{"formula": "CoTa2", "sg": "I4/mcm", "case": "under biaxial strain of -2% in the (001) plane", "xc": "EAM (force field)", "volume [Å³/atom]": 15.5, "experiment": "unstrained CoTa2 (I4/mcm): volume 15.49 Å³/atom (diffraction)"}
{"formula": "InAu2Y3", "sg": "P4/mmm", "xc": "r2SCAN", "volume [Å³/atom]": 24.2}